LAK predicts that ordered MgTe0.5S0.5 [#8] has a volume of 28 Å³ per atom.

PBEsol gives AlCo8 [#139] a volume of 11 Å³ per atom.

PBEsol gives TaLaN2O [#26] a volume of 13 Å³ per atom.

r²SCAN+rVV10 predicts that Y3ScIn4 [P4/mmm] has a volume of 25 Å³ per atom.

r2SCAN predicts that Ba2AuCuAs2 [P-6m2] has a volume of 26 Å³ per atom.

As measured, GaCuSe2 (I-42d) has a volume of 21.76 Å³/atom (293 K, diffraction). HSE06 gives GaCuSe2 [#121] a volume of 25 Å³ per atom.

MACE-MPA-0 (machine-learned potential) gives InScLa2O6 [#14] a volume of 14 Å³ per atom.

rVV10 predicts that Sn3TaS4Se4 [#6] has a volume of 25 Å³ per atom.

r²SCAN+D3(BJ)-ATM gives YGe2NbO6 [#38] a volume of 15 Å³ per atom.

SevenNet-0 (machine-learned potential) gives CoRh [#164] a volume of 13 Å³ per atom.

r2SCAN predicts that Zn2GeTe4 [I-42m] has a volume of 31 Å³ per atom.

r2SCAN predicts that AlZr6N [#148] has a volume of 20 Å³ per atom.